Computed values

Experiment gives CsGeI3 (R3m) a band gap of 1.51 eV (20 K, band-edge photoluminescence peak). GW (G0W0@PBE) predicts that cubic perovskite cesium triiodogermanate has a computed smallest direct gap of 0.959 eV.

DFT-PBEsol predicts that tetragonal ordered Zr0.5Ti0.5N (P4/mmm) (-1% uniaxial strain along [001]) has a density of states within about 0.2 eV of the Fermi level of 0.394 states/eV per atom, a mean Fermi velocity of 7.697 10⁵ m/s, an energy relative to the unstrained cell of 2.190 meV/atom and a uniaxial stress, positive in tension of -6.204 GPa.

DFT-PBEsol gives tetragonal zirconium silicon sulfide (P4/nmm) (-1.2% biaxial strain in the (001) plane) a lowest optical phonon at the zone centre (negative if imaginary) of 135.6 cm⁻¹.

GW (G0W0@PBE) gives Ba2LaNbO6 (Fm-3m) a computed band gap of 4.35 eV.

PBEsol+D3(BJ) predicts that hexagonal Ba2Cl2CsP (P-6m2) has a computed smallest direct gap of 1.284 eV.

PBE+D3 gives B3PAsSb (P3m1) a hole mass (harmonic mean over directions) of 0.256 m_e.

r2SCAN+SOC predicts that orthorhombic Al10Ba10InPb (Pmm2) has a density of states within about 0.4 eV of the Fermi level of 0.507 states/eV per atom.

HSE06@PBE gives monoclinic ordered K0.5Rb0.5YCdAs2 (Cm) (+3% biaxial strain in the (001) plane) a computed smallest direct gap of 1.198 eV.

DFT-PBE gives monoclinic BaCClNS (P2_1/m) (remark: doubtful) a hole mass (harmonic mean over directions) of 2.641 m_e.

Measurements on BP (F-43m) find a volume of 11.77 Å³/atom (diffraction). DFT (LDA) gives hexagonal boron monophosphide (P6_3/mmc) a volume of 15.5 Å³/atom.

DFT-PBE predicts that defect chalcopyrite cadmium selenogallate (-1.5% biaxial strain in the (001) plane) has a strain normal to the (001) plane of 1.607 %.

MACE-MPA-0 (machine-learned potential) gives rhombohedral ordered Al0.5InGa0.5O3 (R3) a bulk modulus of 168 GPa.

DFT-PBE gives a 2D sheet of Te4TiW (remark: doubtful) a work function of 4.91 eV.

DFT-PBEsol predicts that monoclinic ordered Hf0.5Ti0.5O2 (P2_1) (+0.8% biaxial strain in the (001) plane) has an energy relative to the unstrained cell of 1.565 meV/atom and a mean in-plane stress, positive in tension of 3.230 GPa.

DFT-PBE predicts that trigonal CoRu5 (P-3m1) (-1.5% biaxial strain in the (0001) plane) has a volume of 13.0 Å³/atom.

vdW-DF-cx predicts that hcp Mg (P63/mmc) (-0.8% biaxial strain in the (11-20) plane) has a density of states within about 0.2 eV of the Fermi level of 0.368 states/eV per atom, an energy relative to the unstrained cell of 0.885 meV/atom and a mean in-plane stress, positive in tension of -0.776 GPa.

DFT-PBEsol predicts that orthorhombic ClCsI2Pb (Pmmm) has a volume of 42.2 Å³/atom.

MACE-MPA-0 (machine-learned potential) gives In3Ga2Sb5 (R3m) (-3% biaxial strain in the (0001) plane) an energy relative to the unstrained cell of 17.95 meV/atom and a mean in-plane stress, positive in tension of -2.926 GPa.

PET-OMat-S (machine-learned potential) gives tetragonal AlAs2NbTl (P-4m2) (remark: without LO-TO splitting) a highest zone-center phonon frequency of 313 cm-1.

DFT-r2SCAN predicts that monoclinic CdHgSe3Zn (Cm) has a hole mass (harmonic mean over directions) of 0.149 m_e.

MACE-MPA-0 (machine-learned potential) predicts that monoclinic ordered Ge0.5Si0.5O2 (C2) (C2 order with 75% unlike pairs) has a volume of 16.5 Å³/atom.

PBE+D3 predicts that triclinic Cl8I3Sb (P-1) (remark: doubtful) has a mean electron effective mass of 2.27 m_e.

PBE+D3(BJ) predicts that InGaS2 (R3m) has a hole mass (harmonic mean over directions) of 0.307 m_e.

DFT-PBEsol gives In5PAs4 (Cm) a formation energy of -0.19 eV/atom.